DFT results

With HSE06 hybrid DFT, we obtain for LaRu<sub>2</sub>Si<sub>2</sub>B [P4/mmm] a K<sub>0</sub> of 180 GPa.
Calculations on W<sub>2</sub>HfSi<sub>2</sub>C<sub>5</sub> [P3m1] with DFT-LDA (remark: doubtful: it includes the strain energy of another functional's geometry) yield a ΔH<sub>f</sub> of 0.3 eV/atom.
Experiment gives unstrained MnPd (CuAuI type, P4/mmm) an ordered moment of 4.4 μB (for Mn, 298 K, neutron diffraction). Calculations on L10 MnPd [P4/mmm] (+3% uniaxial strain along [001]) with v2-sregTM yield a density of electronic states g(E) within roughly 0.4 eV on either side of the Fermi level of 0.430 states/eV per atom and a largest atomic spin magnetic moment of 3.900 μB.
With DFT (PBEsol), we obtain for the Li-In-Sn compound Li<sub>6</sub>InSn [P-6m2] an electron-phonon resistivity at 300 K of 34 μΩ·cm.
Calculations on Ta<sub>3</sub>Fe<sub>3</sub>Ni<sub>3</sub>AlGa<sub>2</sub> [Imm2] with HISS yield a density of electronic states g(E) within roughly 0.4 eV on either side of the Fermi level of 0.167 states/eV per atom, a spin polarization around the Fermi energy of 57.98 % and a largest atomic spin magnetic moment of 1.791 μB.
Calculations on the Mn-Fe-In compound MnFe<sub>2</sub>In [Fm-3m] with DFT-LDA yield a ΔH<sub>f</sub> of 0.3 eV/atom.
With DFT (PBEsol), we obtain for the Be-Ir-Ga compound Be<sub>4</sub>IrGa [F-43m] (remark: without LO-TO splitting) a highest phonon wavenumber at q = 0 (without LO–TO splitting) of 792 1/cm.
Calculations on Cu2AlBiO6 [R3] with MACE-MPA-0 (machine-learned potential) (remark: without LO-TO splitting) yield a highest phonon wavenumber at q = 0 (without LO–TO splitting) of 535 1/cm.
Calculations on HfAuGa [F-43m] with HSEsol yield a calculated band gap E<sub>g</sub> of 0.8 eV.
When GeSe (Pnma) is measured, the volume is 22.91 Å³/atom (diffraction). Calculations on GeSe (germanium(II) selenide) [Pmmn] with r2SCAN+rVV10 yield a mean atomic volume of 23 A^3/atom.
Calculations on monoclinic yttrium orthoniobate with r2SCAN meta-GGA yield a ΔH<sub>f</sub> of -3.5 eV/atom.
With r2SCAN meta-GGA, we obtain for MgPb2Se3 [P-3m1] a mean atomic volume of 26 A^3/atom.
Calculations on MgAlGaSnAs4 [I-4] with r2SCAN+D3(BJ) yield an electron effective mass of 0.10 m0.
With HSE06 hybrid DFT, we obtain for the Sr-Mg-Zn compound Sr<sub>2</sub>MgZn [R3m] a ΔH<sub>f</sub> of 0.0 eV/atom.
With r2SCAN meta-GGA, we obtain for CsLiI<sub>2</sub> (cesium lithium iodide) [P4/nmm] (+3% uniaxial strain along [001]) an energy relative to the unstrained structure of 2.519 meV/atom and a σ<sub>uniaxial</sub> (tensile > 0) of 0.605 GPa.
Calculations on In<sub>3</sub>Ga<sub>4</sub>SbAs<sub>6</sub> [Cm] with PET-OMat-S (machine-learned potential) yield a lowest ω<sub>opt</sub>(Γ) (< 0 if imaginary) of 39.50 1/cm.
Calculations on MgZnHg4S5Se [Cm] with MVS yield an electron effective mass of 0.16 m0.
Calculations on Hf<sub>2</sub>CrN (hafnium chromium nitride) [Immm] (on the lattice of Hf2TiN) with HSE06 hybrid DFT yield a density of electronic states g(E) within roughly 0.2 eV on either side of the Fermi level of 0.446 states/eV per atom, a spin polarization around the Fermi energy of 27.77 % and a largest atomic spin magnetic moment of 2.701 μB.
With r2SCAN meta-GGA, we obtain for the Sr-Au-Al compound SrAu<sub>2</sub>Al [R-3m] a basal-plane ρ<sub>e</sub>-ph at 300 K of 8.255 μΩ·cm, a c-axis resistivity due to electron-phonon scattering at 300 K of 72.45 μΩ·cm, an EPC constant λ of 0.389 and a mean free path l<sub>e</sub> of conduction electrons at 300 K of 11.29 nm.
Calculations on antiperovskite Mg<sub>3</sub>NSb (at 2 GPa) with r2SCAN meta-GGA yield a mean atomic volume of 16 A^3/atom.
With r2SCAN meta-GGA, we obtain for the Mg-Sc-Al compound Mg<sub>3</sub>Sc<sub>4</sub>Al [P4/mmm] an a-axis lattice constant of 3.524 Å, a unit cell dimension c of 14.28 Å, a calculated density of 2.619 g/cm³ and a mean nearest-neighbour distance of 3.050 Å.
With BLYP, we obtain for the Ag-Cu-Sn compound AgCuSn<sub>2</sub> [P4/mmm] a density of electronic states g(E) within roughly 0.2 eV on either side of the Fermi level of 0.455 states/eV per atom and a Fermi velocity averaged over the Fermi surface of 7.945 10⁵ m/s.
With PET-OMAD-S (machine-learned potential), we obtain for IrO2 [P42/mnm] (-3.6% biaxial strain in the (110) plane) an energy relative to the unstrained structure of 67.61 meV/atom and a mean in-plane stress (negative in compression) of -31.02 GPa.
Calculations on Mg₂BeHgZn₂Te₆ [No. 5] with HSE06 hybrid DFT yield a calculated density of 5.291 g/cm³, a mean nearest-neighbour distance of 2.618 Å, an a-axis lattice constant of 6.222 Å, a lattice constant b of 18.70 Å, a unit cell dimension c of 6.228 Å and a cell angle beta (conventional cell) of 90.10 degrees.